rutile SnO₂ (space group P4₂/mnm)
functional: DFT-PBEsol
isotropic shear modulus μ (Hill approximation): 88.24 GPa
modulus of elasticity (Hill average): 229.6 GPa
single-crystal elastic constant C11: 230.4 GPa
single-crystal elastic constant C12: 162.9 GPa
single-crystal elastic constant C13: 144.1 GPa
expt.: shear modulus 101.8 GPa (rutile), Young's modulus 263 GPa (298 K), C11 261.7 GPa (cassiterite (rutile structure), 298 K), C12 177.2 GPa (cassiterite (rutile structure), 298 K), C13 155.5 GPa (single crystal)

Ge1 La1 Li1 (space group P6₃mc)
functional: DFT-PBEsol
remark: doubtful
density of states within about 0.2 eV of the Fermi energy: 0.127 states/eV per atom

B2NP (space group P3m1)
functional: DFT (LDA)
isotropic shear modulus μ (Hill approximation): 197.3 GPa
modulus of elasticity (Hill average): 461.0 GPa
single-crystal elastic constant C11: 475.3 GPa
single-crystal elastic constant C12: 93.82 GPa
single-crystal elastic constant C13: 68.80 GPa
single-crystal elastic constant C33: 692.0 GPa

rock-salt LaTe, at 4.5 GPa
functional: DFT-PBEsol
conduction-electron mean free path at 300 K: 7.026 nm

Ru1 Si1 Zr1 (space group F4̄3m)
functional: MACE-MPA-0 (machine-learned potential)
E_f: -0.4 eV/atom

inverse perovskite Ca₃NTl
functional: DFT-PBEsol
density of states within about 0.2 eV of the Fermi energy: 0.665 states/eV per atom

Si1 Ti1 W1 (space group P3m1)
functional: DFT-PBE
E_f: 0.0 eV/atom

brucite MgH₂O₂, +1% biaxial strain in the (0001) plane
functional: PET-OMat-S+D3(BJ) (machine-learned potential)
strain energy: 1.002 meV atom⁻¹
average of the two in-plane principal stresses (tension taken as positive): 1.988 GPa